orthorhombic NaAuSe (Pnma, no. 62) | DD-r²SCANH with spin-orbit coupling | excess of the least direct gap over the band gap by DD-r2SCANH: 0.19 eV
TaNS2F6 (R-3) | DFT-HSE06 | calculated least direct gap: 3.73 eV | density: 3.15 g/cm³
tetragonal lithium borofluoride (I-4, no. 82) | DFT-r2SCAN | electronic permittivity: 1.55 | lowest optical vibration at Γ: 59 cm⁻¹ | highest vibration at Γ, with the longitudinal shift: 1151 cm⁻¹ | mean frequency of the polar vibrations: 157 cm⁻¹
monoclinic ThTeO5 (C2/c, no. 15) | G0W0 with the Bethe-Salpeter equation (from r²SCAN) (remark: estimated for the indirect exciton, with the direct one at 4.26 eV) | calculated optical gap by G0W0 and the Bethe-Salpeter equation: 4.01 eV
InTiTaO6 (P42nm), temperature: 300, bands: hse06, carriers: holes, doping: 19 | AMSET (r²SCAN's bands fitted to HSE06's, with spin-orbit coupling) | mobility of holes at 300 K by AMSET: 24 cm²/(V s) | mobility of holes at 300 K by AMSET along the second-best axis: 26 cm²/(V s) | share of polar phonons in the pure crystal's scattering of holes at 300 K: 98 % | rate at which polar phonons scatter holes in the pure crystal at 300 K: 38.9 per ps | mobility with 10¹⁹ holes per cm³ at 300 K by AMSET: 27 cm²/(V s) | conductivity with 10¹⁹ holes per cm³ at 300 K by AMSET: 44 S/cm
orthorhombic BaBiO2Cl (Cmcm, no. 63) | G0W0 with spin-orbit coupling | calculated band gap: 4.70 eV; vs observed: band gap 3.71 eV (powder, UV-vis diffuse reflectance)
orthorhombic RbTlTiO3 (Cmcm, no. 63) | DFT-r2SCAN | energy of formation: -2.33 eV/atom
KLaO2 (Fd-3m) | DFT-r2SCAN | energy of formation: -2.86 eV/atom
AgSb2Se3Br (C2/m) | r²SCAN+rVV10 | volume: 28.1 Å³/atom
B2 NiZn | DFT-r2SCAN | volume: 11.6 Å³/atom; vs observed: volume 12.30 Å³/atom (diffraction)
orthorhombic Ca2SiSe4 (Pnma, no. 62) | r²SCAN+rVV10 with independent particles and HSE06's gap, where absorption reaches 1 per μm (remark: 0.36 eV above the gap) | photon energy at which absorption reaches 1 per μm: 3.82 eV
tetragonal Na2PtH4 (I4/mmm, no. 139) | a model fitted to full electron-phonon transport (PBEsol, on bands fitted to HSE06's, with spin-orbit coupling) | best power factor with holes, as a mean over directions, by a model fitted to full matrix elements: 2.9 μW/(cm K²)